First-principles data

CsCl-type TlBr (space group Pm-3m)
functional: GW (G0W0@PBE)
computed lowest direct bandgap: 3.119 eV
measured: smallest direct gap 3.05 eV (optical)

Pt4Pd2GeSi2 (space group Immm), +3% uniaxial strain along [010]
functional: PBE
atomic volume: 16.3 Å3/atom

Ga2Al2PSb3 (space group P-4m2)
functional: PBEsol
Voigt–Reuss–Hill shear modulus: 32.43 GPa
E_VRH: 82.05 GPa
elastic modulus C11: 107.0 GPa
elastic modulus C12: 23.35 GPa
elastic modulus C13: 43.03 GPa

Pb3Zn3STe5 (space group P3m1)
functional: PET-OMat-S+D3(BJ) (machine-learned potential)
remark: without LO-TO splitting
maximum zone-center phonon frequency (no LO-TO splitting): 228 cm^-1

AgAu4Al (space group P-6m2)
functional: PBEsol
computed bandgap: 0.00 eV

Gd4CoIn (space group F-43m)
functional: PBE+U
computed gap between occupied and unoccupied bands at the sampled k-points (may overestimate the band gap, reported as 0 below 0.1 eV): 0.00 eV

GeO2 (space group Pa-3)
functional: rigid-ion Morse (force field)
atomic volume: 8.9 Å3/atom
measured: GeO2 (P42/mnm): volume 9.20 Å³/atom (diffraction)

ScTaIn2 (space group Cmmm)
functional: PBE
density of states N(E) averaged over approximately EF ± 0.4 eV: 0.646 states/eV per atom

WFe2Al (space group I4/mmm)
functional: EAM (force field)
remark: doubtful
Voigt–Reuss–Hill shear modulus: 63.07 GPa
E_VRH: 168.6 GPa
highest Gamma-point phonon wavenumber of the calculated cell: 318.8 cm^-1
Poisson's ratio νH in the Hill approximation: 0.337
longitudinal sound velocity vl (polycrystalline): 5.094 km s⁻¹
transverse wave speed cT in a polycrystalline solid: 2.527 km s⁻¹

Pd3GaBiS2 (space group R-3m), -3% biaxial strain in the (10-10) plane
functional: PBEsol
computed bandgap: 0.00 eV

ZnTe (space group F-43m), +1.2% biaxial strain in the (001) plane
functional: BLYP+D3
energy difference ΔE with respect to the unstrained lattice: 1.404 meV/atom
average in-plane stress (tensile positive): 0.624 GPa

cubic CaSnO3
functional: GW (G0W0@LDA)
computed lowest direct bandgap: 4.619 eV

BaMn2As2 (space group I4/mmm), +2% biaxial strain in the (110) plane
functional: PBEsol
magnetization M: 0.00 μ_B/atom

CdP2SnS6 (space group R-3), R-3 order with 100% unlike pairs
functional: rev-vdW-DF2
atomic volume: 23.2 Å3/atom

Ta2Nb3C2N3 (space group Amm2)
functional: PBEsol
density of states N(E) averaged over approximately EF ± 0.2 eV: 0.486 states/eV per atom

LaPd2As2 (space group I4/mmm), +2% biaxial strain in the (001) plane
functional: LDA
computed bandgap: 0.00 eV
measured: unstrained LaPd2As2 (ThCr2Si2 type, collapsed tetragonal, I4/mmm): band gap 0 eV (a metal, no gap)

Ni2MgSn (space group Fm-3m)
functional: LDA
density of states N(E) averaged over approximately EF ± 0.2 eV: 0.482 states/eV per atom
average Fermi velocity: 6.716 10⁵ m/s

MnP-type NiSi (space group Pnma), -1% biaxial strain in the (001) plane
functional: rSCAN
density of states N(E) averaged over approximately EF ± 0.2 eV: 0.281 states/eV per atom

Sc2CuZnSi4 (space group P-4m2)
functional: PBEsol
density of states N(E) averaged over approximately EF ± 0.2 eV: 0.442 states/eV per atom

PtS2 (space group P-3m1)
functional: PBE+D3(BJ)
K0: 61 GPa

RhPtAl2 (space group P4/mmm), -1.5% biaxial strain in the (001) plane
functional: PBEsol
remark: without LO-TO splitting
maximum zone-center phonon frequency (no LO-TO splitting): 391 cm^-1

CdScGaC2 (space group P-4m2)
functional: PBEsol
remark: doubtful
lowest optical-branch frequency at the BZ center (negative for an imaginary mode): -111.5 cm^-1

Si3C (space group R3m), at 10 GPa
functional: r²SCAN
density of states N(E) averaged over approximately EF ± 0.2 eV: 0.202 states/eV per atom
average Fermi velocity: 8.853 10⁵ m/s

Ga6N5As (space group Cm)
functional: HSE06
computed bandgap: 0.00 eV